Simulation summary

HfSSe in P3m1 | r2SCAN+rVV10 (remark: without LO-TO splitting) | highest zone-center phonon: 308 cm-1
C3HfNbTa in I4mm | SevenNet-l3i5 (machine-learned potential) (remark: without LO-TO splitting) | highest zone-center phonon: 654 cm-1
calcite-type AlBO3 in R-3c, +3% biaxial strain in the (0001) plane, other dimensions held | DFT-PBEsol (remark: without LO-TO splitting) | highest zone-center phonon: 1177 cm-1
D022 Al3Nb | DFT (r2SCAN) (remark: without LO-TO splitting) | highest zone-center phonon: 367 cm-1
rutile O2W | DFT-PBE (remark: without LO-TO splitting) | highest zone-center phonon: 704 cm-1
AlInO3 in C2/m | DFT-PBEsol (remark: without LO-TO splitting) | highest zone-center phonon: 773 cm-1
AsFMg2 in R3m | DFT-PBE (remark: without LO-TO splitting) | highest zone-center phonon: 383 cm-1
HMnO2 in Cmcm | PET-OMat-S (machine-learned potential) (remark: without LO-TO splitting) | highest zone-center phonon: 1628 cm-1 [lab value: HMnO2 (gamma-HMnO2, P21/c): highest zone-centre phonon = 2650 cm⁻¹ (powder, FTIR)]
Cr3SnO8 in C2/m | MACE-MPA-0 (machine-learned potential) (remark: without LO-TO splitting) | highest zone-center phonon: 616 cm-1
BaSrW2O8 in I-4 | DFT-PBEsol (remark: without LO-TO splitting) | highest zone-center phonon: 918 cm-1
SrMgMn2O5 in Pmmm | MACE-MPA-0 (machine-learned potential) (remark: not the ground state; without LO-TO splitting) | highest zone-center phonon: 793 cm-1
C2SiSn in P63mc | DFT-PBE (remark: without LO-TO splitting) | highest zone-center phonon: 854 cm-1
GeSn in P63mc | PET-OMat-S (machine-learned potential) (remark: without LO-TO splitting) | highest zone-center phonon: 220 cm-1
B2 AlRu, +1% biaxial strain in the (111) plane | DFT (LDA) (remark: without LO-TO splitting) | highest zone-center phonon: 334 cm-1
ClNNi2 in P-4m2 | PET-OMat-S (machine-learned potential) (remark: without LO-TO splitting) | highest zone-center phonon: 650 cm-1
AsGa2N3 in Imm2 | DFT-PBEsol (remark: without LO-TO splitting) | highest zone-center phonon: 668 cm-1
O2V, 2D sheet | DFT-PBE (remark: without LO-TO splitting) | highest zone-center phonon: 719 cm-1
MoTe2, sheet, +4.8% uniaxial strain along a shortest lattice vector | MACE-MPA-0 (machine-learned potential) (remark: without LO-TO splitting) | highest zone-center phonon: 261 cm-1
Ba2CoO6Re in Fm-3m | SevenNet-0 (machine-learned potential) (remark: without LO-TO splitting) | highest zone-center phonon: 674 cm-1
MgO6Sb2 in P-421m | MACE-MPA-0 (machine-learned potential) (remark: without LO-TO splitting) | highest zone-center phonon: 765 cm-1
Ba2O9SrTi3 in P-3m1 | MACE-MPA-0 (machine-learned potential) (remark: without LO-TO splitting) | highest zone-center phonon: 743 cm-1
Ag2CdSn in P3m1 | DFT-PBE (remark: without LO-TO splitting) | highest zone-center phonon: 142 cm-1
BrClInNa in P4mm | DFT-PBEsol (remark: without LO-TO splitting) | highest zone-center phonon: 156 cm-1
AlZn in R-3m, on the lattice of CdAl | optB88-vdW (remark: without LO-TO splitting) | highest zone-center phonon: 114 cm-1